r²SCAN run on Cs3NiO4 (No. 121) finished: average volume per atom = 22.8 Å^3/atom
r²SCAN run on ScWF6 (No. 83) finished: average volume per atom = 16.4 Å^3/atom
r²SCAN run on LaPdO3 (No. 148) finished: average volume per atom = 14.3 Å^3/atom; vs observed: LaPdO3 (Pnma): volume 12.86 Å³/atom (diffraction)
r²SCAN run on ErVO4 (I41/a) finished: average volume per atom = 11.5 Å^3/atom; vs observed: ErVO4 (I41/amd): volume 13.17 Å³/atom (diffraction)
r²SCAN run on Li2BeSiS4 (No. 82) finished: average volume per atom = 17.8 Å^3/atom
r2SCAN+U run on Fe(SeO4)(OH) (No. 9) finished: average volume per atom = 11.5 Å^3/atom
LAK run on Na5MgSiP (No. 187) finished: average volume per atom = 22.6 Å^3/atom
r²SCAN run on SrOs2Ga2B (No. 123) finished: average volume per atom = 16.7 Å^3/atom
r²SCAN run on half-Heusler MgAuSn finished: average volume per atom = 22.2 Å^3/atom; vs observed: volume 21.95 Å³/atom (diffraction)
r²SCAN run on BaTiO3 (No. 217) finished: average volume per atom = 13.0 Å^3/atom; vs observed: BaTiO3 (R3m): volume 12.84 Å³/atom (diffraction)
r2SCANh run on Lu2MgSnO6 (No. 146) finished: average volume per atom = 12.2 Å^3/atom
r2SCAN+U run on LiV2O4 (No. 18) finished: average volume per atom = 9.2 Å^3/atom; vs observed: LiV2O4 (Fd-3m): volume 10.00 Å³/atom (295 K, diffraction)
GGA-PBE run on NdB12 (No. 225) finished: average volume per atom = 8.4 Å^3/atom
r²SCAN run on Li2MnGeO4 (No. 7) finished: average volume per atom = 11.2 Å^3/atom
r²SCAN run on Li6NbPS8 (Pm) finished: average volume per atom = 20.8 Å^3/atom
r2SCAN+U run on Rb7Fe2F11 (No. 139) finished: average volume per atom = 19.1 Å^3/atom
GGA-PBE run on SrCuAs2 (No. 129) finished: average volume per atom = 22.1 Å^3/atom
r²SCAN run on Li2EuGe (Fm-3m) finished: average volume per atom = 18.9 Å^3/atom
GGA-PBE run on Fe6AlSi (No. 123) finished: average volume per atom = 11.4 Å^3/atom
r2SCAN+rVV10 run on KPt3BiS2 (R-3m) finished: average volume per atom = 23.9 Å^3/atom
r²SCAN run on Mn9Cu2Al5 (I4/mmm) finished: average volume per atom = 13.8 Å^3/atom
r²SCAN run on Ra2LaBiO6 (R3) finished: average volume per atom = 18.8 Å^3/atom
GGA-PBE run on BiOF (No. 99) finished: average volume per atom = 16.3 Å^3/atom; vs observed: BiOF (P4/nmm): volume 14.66 Å³/atom (diffraction)
r²SCAN run on Na5InO4 (No. 115) finished: average volume per atom = 15.3 Å^3/atom
r2SCAN+rVV10 run on monoclinic Cu2SiS3 (No. 9) finished: average volume per atom = 17.2 Å^3/atom
rev-vdW-DF2 run on As2SeS2 (No. 5) finished: average volume per atom = 24.1 Å^3/atom
r2SCAN+U run on MnFeIn2O6 (No. 1) finished: average volume per atom = 11.4 Å^3/atom
r2SCAN+rVV10 run on CuAsSe (Cmc21) finished: average volume per atom = 21.1 Å^3/atom; vs observed: CuAsSe (Pbcn): volume 21.29 Å³/atom (diffraction)
r²SCAN run on Hf2Ni3Be14 (No. 166) finished: average volume per atom = 9.8 Å^3/atom
r2SCAN+rVV10 run on EuSiSe3 (No. 4) finished: average volume per atom = 27.9 Å^3/atom
r2SCAN+rVV10 run on Cs4Tc2TeCl10 (No. 139) finished: average volume per atom = 32.3 Å^3/atom
r2SCAN+U run on V4O7F6 (No. 146) finished: average volume per atom = 14.0 Å^3/atom